Computed values

Ti₂Te₃ (R3̄), under biaxial strain of +3% in the (101̄0) plane
functional: PET-OMat-S (machine-learned potential)
average volume per atom: 26.7 Å3/atom

V2MoO8 (Cmm2)
functional: PBEsol+U
average volume per atom: 12.9 Å3/atom
experimental value: volume = 13.18 Å³/atom (diffraction)

HgPb₃Se₂Te₂ (Cmmm), under biaxial strain of +2.4% in the (010) plane
functional: GFN1-xTB (tight binding)
average volume per atom: 28.8 Å3/atom

Ge₂Si₃C₇ (Amm2)
functional: r2SCAN+rVV10
average volume per atom: 13.5 Å3/atom

Sn₃Bi₂Se₆ (P3̄1m)
functional: PET-MAD-S 1.6 (machine-learned potential)
average volume per atom: 29.5 Å3/atom

B₂Cl₃I₃ (P6̄), at 1 GPa
functional: DFT (LDA)
average volume per atom: 28.2 Å3/atom

Sn₃Si (Imm2), at 1.5 GPa
functional: DFT (LDA)
average volume per atom: 29.4 Å3/atom

NbVRu₃Sn₂ (R3m)
functional: PET-OMAD-S (machine-learned potential)
average volume per atom: 16.5 Å3/atom

C₁₁H₂₄Cl₆Ga₂Te₂ (P1̄)
functional: HSE06+D3
average volume per atom: 13.4 Å3/atom

Li₄Cl₂IBr (I4̄)
functional: DFT-PBEsol
average volume per atom: 24.2 Å3/atom

hexagonal Ni₃N, -3% uniaxial deformation along [112̄0]
functional: DFT-PBEsol
average volume per atom: 9.4 Å3/atom

MgSn3O4 (P4mm), at 1 GPa
functional: r2SCAN+D3(BJ)
average volume per atom: 16.7 Å3/atom